DFT results

With HSE06@PBE, we obtain for the (11$\bar{2}$0) surface of SnSi$_{2}$ (tin silicide) (P3m1) (6.2 Å film, hydrogen-capped) a calculated E$_{g}$ (direct) of 2.062 eV.
Calculations on ordered Nb$_{0.8}$Ta$_{0.2}$N (Amm2) with r2SCAN (remark: doubtful: it includes the strain energy of another functional's geometry) yield a formation energy from the elements of -1.38 eV atom⁻¹.
Calculations on the (100) surface of stishovite (SiO$_{2}$) (P4$_{2}$/mnm) (6.3 Å film) with LAK yield an electron affinity χ of 3.59 eV. In the lab, SiO2 (phase not stated) shows an electron affinity of 0.9 eV.
Calculations on Ge1 Sn2 Te3 (C2/m) with LDA yield a calculated band-gap energy of 0.00 eV.
With PBE+D4, we obtain for wurtzite ZnO (P6$_{3}$mc) (remark: doubtful: it includes the strain energy of another functional's geometry) a formation energy from the elements of -1.49 eV atom⁻¹. As measured, it has a formation enthalpy of -1.803 eV/atom (wurtzite).
Calculations on ordered GaP$_{0.8}$As$_{0.2}$ (R3m) with r2SCAN yield a calculated E$_{g}$ (direct) of 1.588 eV. When GaP0.8As0.2 (alloy, F-43m) is measured, the smallest direct gap is 2.44 eV (polycrystal, 1e+17 carriers per cm³, 300 K, electroreflectance).
With PBE, we obtain for the Mn-Co-Pd compound MnCoPd$_{2}$ (Pmmm) an electronic DOS in a window of about ±0.2 eV centered on the Fermi energy of 0.834 states/eV per atom, an average Fermi velocity of 3.036 10⁵ m/s, a spin polarization around the Fermi energy of -64.28 % and a max. atomic spin moment m$_{s}$ of 3.747 μ_B.
Calculations on C3 Ge1 Si4 (Amm2) with r2SCAN+rVV10 yield an electronic DOS in a window of about ±0.4 eV centered on the Fermi energy of 0.098 states/eV per atom.
With r2SCAN+D3(BJ), we obtain for the (10$\bar{1}$0) surface of Li$_{2}$SnF$_{6}$ (lithium tin fluoride) (P$\bar{3}$1m) (17.5 Å film) an electron affinity χ of 2.94 eV.
With LDA, we obtain for the (110) surface of zinc-blende GaSb (F-43m) (12.8 Å film) an electron affinity χ of 4.31 eV. In experiments on the (110) surface of GaSb (F-43m), the electron affinity is 4.06 eV (single crystal, (110) face, photoelectric threshold minus gap).
Calculations on Al substituting for Si (site 2 of 2) in Pd2Si (P31m) (1 in 9) with r2SCAN (remark: doubtful) yield a substitution energy E$_{sub}$ of -0.09 eV.
With PBE, we obtain for the (11$\bar{2}$0) surface of N2 Si1 Zn1 (R3m) (4.6 Å film) a VBM depth below vacuum of 5.55 eV.
With MACE-MPA-0 (machine-learned potential), we obtain for Al$_{2}$S$_{3}$ (aluminum sulfide) (R$\bar{3}$c) a Hill-averaged shear modulus G$_{H}$ of 48.42 GPa, an isotropic Young's modulus in the Voigt–Reuss–Hill (VRH) scheme of 125.0 GPa, a C11 of 173.1 GPa, a C12 of 73.83 GPa, a C13 of 57.27 GPa and a C33 of 172.8 GPa.
With optB88-vdW, we obtain for ordered Ta$_{0.75}$Nb$_{0.25}$C (Pmmm) an electronic DOS in a window of about ±0.4 eV centered on the Fermi energy of 0.320 states/eV per atom.
With PET-OMat-S (machine-learned potential), we obtain for the (100) surface of T′-La$_{2}$CuO$_{4}$ (9.9 Å film) a surface energy γ of 0.92 J m⁻².
Calculations on the (11$\bar{2}$0) surface of ordered GaP$_{0.5}$As$_{0.5}$ (P3m1) (5.9 Å film) with PET-MAD-S 1.6+D3(BJ) (machine-learned potential) yield a surface energy γ of 0.87 J m⁻².
Calculations on iridium on the rhodium site in B2 RhAl (Pm$\bar{3}$m) (1 in 16) with r2SCAN+SOC yield an electronic DOS in a window of about ±0.4 eV centered on the Fermi energy of 0.279 states/eV per atom.
Calculations on BaCu$_{2}$O$_{2}$ (barium copper oxide) (I4$_{1}$/amd) with r2SCAN yield an effective mass of electrons of 0.37 mₑ.
With PBE+D2, we obtain for the (001) surface of B20 CoSi (6.6 Å film) a vacuum work function of 4.52 eV. In the lab, CoSi (P213) shows a work function of 4.87 eV (polycrystal).
With PBE, we obtain for scheelite-type PbMoO$_{4}$ a cell volume per atom of 15.6 A^3/atom. Experiment gives PbMoO4 (I41/a) a volume of 14.90 Å³/atom (diffraction).
With HSE06@PBE, we obtain for the (11-20) surface of wurtzite AlN (P63mc) (4.7 Å film) a calculated E$_{g}$ (direct) of 3.234 eV. Experiment gives bulk AlN (adamantine, P63mc) a band gap of 6.2 eV (300 K).
Calculations on an ultrathin sheet of Hg1 Sb1 Se3 with PBEsol yield a calculated band-gap energy of 0.56 eV.
Calculations on lead on the aluminum site in ordered Al$_{0.5}$In$_{1.5}$S$_{3}$ (R3) (1 in 4) with PBEsol (remark: doubtful: the moment doesn't fit the electron count, so bands are partly filled on this k-mesh) yield a total spin moment m$_{s}$ of the cell of 0.781 μ_B and a max. atomic spin moment m$_{s}$ of 0.099 μ_B.
Calculations on SnGe3Se4 (Pm-3m) with LDA yield a cell volume per atom of 22.3 A^3/atom.